Ta3SiC2 in P63/mmc, chlorine at an interstitial site (Cl(i)) by r2SCAN meta-GGA (remark: with the framework broken) -> Eb of one added Cl atom -2.28 eV
CuAu-type IrNb by r2SCAN meta-GGA -> V/N 15.8 Å3/atom; vs measured: volume = 15.67 Å³/atom (diffraction)
Zr2ZnIn3 in Cmmm, (131) surface by RPBE -> DFT-RPBE adsorption energy E_ads of N -1.40 eV
Bi2La4O9 in P1, selenium at an interstitial site (Se(i)) by the study of a defect (r2SCAN, against HSE06's band edges) -> E_f(defect) at EF = (EV + EC)/2 for the most favorable chemical potentials -0.04 eV, formation energy of the interstitial with the Fermi level at midgap, referenced to the pure element -0.34 eV
Sn2CoLa6 in Fm-3m by r2SCAN meta-GGA -> magnetization M 0.00 μB/atom
TbTiGe in I4/mmm by r2SCAN meta-GGA -> E_f -0.81 eV per atom
CoFe2Ge in Pmmn, (021) slab by r2SCAN meta-GGA -> surface energy per unit area 1.52 J/m2
Ge2Te3 in P-31m, neutral missing tellurium atom (VTe) by r2SCAN+D4 -> change in total supercell magnetisation on introducing a vacancy 0.00 Bohr magnetons
ZrIn16Sc15S48 in P1 by HSE06+D3 (remark: the magnetic order is undecided) -> magnetization M 0.01 μB/atom
VTaN in P4/nmm by r2SCAN meta-GGA -> V/N 11.5 Å3/atom
NiZr3B3 in Cmcm, (021) slab, spin polarisation off by r2SCAN meta-GGA -> WF 3.33 eV
CoZr48Si15 in P1 by DFT-LDA -> shear modulus of elasticity 54 GPa, E 141 GPa
SnGa24Si7C8N24 in Cm by r2SCANh -> calculated electronic band gap 3.56 eV
SnTa8 in R-3, (10-11) slab by r2SCAN meta-GGA -> WF 4.12 eV
Y3Se2 in R-3m, (01-15) slab by r2SCAN meta-GGA -> WF 2.96 eV
P4O8 in C2/c, (22-1) slab by r2SCAN+rVV10 -> surface energy per unit area 0.18 J/m2
perovskite HfCaS3 by r2SCAN+rVV10 -> calculated electronic band gap 1.80 eV
AgHg2BSe4 in I-4, (103) surface by r2SCAN+rVV10 -> surface energy per unit area 0.38 J/m2
TiTaSe in P4/nmm by r2SCAN+D4 -> exfoliation energy (E_exf) 23.7 meV/Å², E_exf (no vdW term) 8.32 meV/Å²
CaC2O4 in Pmna by HSE06 hybrid DFT -> calculated Eg^dir 4.99 eV
Zn2Ti3N in P4132, (210) slab by r2SCAN meta-GGA -> surface energy per unit area 2.19 J/m2
Fe4CaCsP4 in P4/mmm by r2SCAN meta-GGA -> magnetization M 0.00 μB/atom
AgCu4Tb in F-43m by r2SCAN meta-GGA -> E_f -0.24 eV per atom
RuNbTa2 in Fm-3m by r2SCAN meta-GGA -> V/N 16.6 Å3/atom
Au4Ta3 in I4/mmm by r2SCAN meta-GGA -> calculated electronic band gap 0.00 eV
Si, (111) slab by r2SCAN meta-GGA -> surface energy per unit area 1.77 J/m2; vs measured: surface energy = 1.24 J/m² (single crystal, (111) face, low temperature, cleavage)
Sc2Zn2In in P4/mbm, (301) surface by r2SCAN meta-GGA -> WF 3.68 eV
Na3POS3 in Cmc21 by r2SCAN meta-GGA -> V/N 20.2 Å3/atom; vs measured: volume = 20.36 Å³/atom (diffraction)
Ti5CoSb2 in I4/mcm, (100) surface by r2SCAN meta-GGA -> WF 4.01 eV
AgCuCdSnTe4 in I-4 by r2SCAN+rVV10 -> V/N 31.4 Å3/atom
Ru5Zr2SiB2 in P4/mbm by r2SCAN meta-GGA -> ρ_calc 9.38 g/cm3, E_hull (compound itself excluded from the hull) -108 meV atom⁻¹, crystal binding energy relative to isolated atoms 6.76 eV per atom, total DOS at the Fermi energy 0.35 per eV per atom
Ta2TeSe2 in P21/m by r2SCAN+rVV10 -> shear modulus of elasticity 48 GPa, E 120 GPa